DFT results

Crystal, Space group, System, Functional, Remark, Result, measured
PbSrRu2O6, "P4mm, no. 99", using the PbSrSn2O6 cell parameters, LDA, -, "near-Fermi-level density of states (DOS, window half-width ≈ 0.2 eV) 0.743 states/eV per atom; spin polarisation near the Fermi level 3.44 %; largest on-site spin moment 1.104 μ_B", -
In2BP2As, Imm2, -, LDA, -, cell volume per atom 20.3 Å³/atom, -
Fe5Co3, Im-3m, +3% biaxial strain in the (111) plane, EAM (force field), -, energy difference ΔE with respect to the unstrained lattice 23.69 meV atom⁻¹; average of the two in-plane principal stresses (tension taken as positive) 10.49 GPa, -
NaPb, "P4/mmm, no. 123", -, PBEsol, -, "near-Fermi-level density of states (DOS, window half-width ≈ 0.2 eV) 0.449 states/eV per atom", -
Sc5AlN6, "C2/m, no. 12", "(001) biaxial strain, ε = +2%", PBE, -, cell volume per atom 11.4 Å³/atom, -
Cs2S3, "Cmc2_1, no. 36", "(010) biaxial strain, ε = -1%", PBEsol, -, softest optical mode frequency at q = 0 (negative if unstable) 28.86 cm-1, -
CsO, Immm, +2% biaxial strain in the (100) plane, HSE06@PBE, -, calculated E_gap 3.43 eV, -
cubic perovskite PbZrO3, -, under 12 GPa pressure, CHGNet 0.3.0 (machine-learned potential), -, cell volume per atom 14.0 Å³/atom, "PbZrO3 (Pbam) at ambient pressure: volume 14.27 Å³/atom (100 K, diffraction)"
geikielite (MgTiO3), -, uniaxial strain ε = -3% along [11-20], PBE, "doubtful: the k-points may have missed a band edge, or a crossing of bands", conduction-band effective mass 3.25 m₀, -
Fe2PtPd, "P4/mmm, no. 123", (100)-layered antiferromagnetic order, PBE, doubtful: it includes the strain energy of another functional's geometry, energy relative to the ferromagnetically initialized state 298.2 meV per Fe atom, -
Sm3FeGaS7, "P6_3, no. 173", -, PBE, -, cell parameter a 9.797 angstrom; cell length c 6.183 angstrom, a = 9.747 Å (powder XRD)
NbN, I41md, -, LDA, -, cell volume per atom 10.5 Å³/atom, NbN (Fm-3m): volume 10.52 Å³/atom (diffraction)